Computed values

r2SCAN with HSE06 band edges gives a substitutional bismuth impurity at the lead site (Bi_{Pb}) in trigonal Pb₂(BO₃)Br (P321) (remark: further charges may be stable) a (+/−) charge transition level above the VBM of 3.18 eV and a (+/−) charge transition level below the CBM of 1.10 eV.
hybrid DFT (HSE06) predicts that the potassium-hydrogen pair (K_{Sn}–Hᵢ) in α-tin monoxide has a magnetic moment (q = 0) of 0 μ_B.
r2SCAN with HSE06 band edges predicts that the hydrogen interstitial (Hᵢ) in rhombohedral Ba₂NdSbO₆ (R-3) (remark: 4f levels left out) has a (+/−) charge transition level above the VBM of 3.94 eV and a (+/−) charge transition level below the CBM of 1.79 eV.
r2SCAN+rVV10 gives orthorhombic Hf(SO₄)₂·4H₂O (Fddd) a V/N of 8.8 Å³/atom. As measured, it has a volume of 8.96 Å³/atom (100 K, diffraction).
DFT (r2SCAN) gives a self-trapped electron in Ta3N5 (Cmcm) (remark: no self-trapped carrier was found) a polaron self-trapping energy of 0.00 eV.
hybrid DFT (HSE06) predicts that C on Si's site next to Si on C's site in 4H-SiC (P63mc) (remark: shallow levels aren't counted) has a most positive stable charge state of 1 e and a lowest stable charge state of 0 e.
r2SCAN+rVV10 with HSE06 band edges predicts that a substitutional tin impurity at the indium site (Sn_{In}) in cubic ordered In₀.₇₅Al₀.₂₅Sb (P-43m) has a (+/0) charge transition level above the VBM of 0.83 eV and a donor ionization energy (+/0) of 0.00 eV.
r2SCAN with HSE06 band edges gives a substitutional lanthanum impurity at the calcium site (La_{Ca}) in barytocalcite Ba₀.₅Ca₀.₅CO₃ (in the growth limit that most favours this defect) (remark: further charges may be stable) a formation energy (charge +1, Fermi level at VBM) of -2.34 eV, a formation energy (charge 0, Fermi level at VBM) of 2.59 eV, a formation energy (charge -1, Fermi level at VBM) of 7.33 eV, a formation energy (charge -2, Fermi level at VBM) of 13.09 eV and a formation energy (charge -3, Fermi level at VBM) of 18.93 eV.
r2SCAN+rVV10 gives InAlSe3 (C2/m) an E_hull of 88 meV/atom, an energy of cohesion of 3.66 eV/atom and a mass density of 4.74 g cm⁻³.
hybrid DFT (HSE06) predicts that the (111) surface plane of half-Heusler TiIrSb (F-43m) (Ti termination above Ir, from the bulk band edges) has an ionisation energy of 4.38 eV.
DFT (r2SCAN) predicts that GaTi8N4 (I4/m) has a V/N of 12.5 Å³/atom.
r2SCAN on a learned potential's paths gives V_{O} migration in orthorhombic Sr₂Sb₂O₇ (strontium pyroantimonate) (Imma) (ion charge: -2, path: the easiest that leads in all three directions) a 3D migration barrier of 0.88 eV.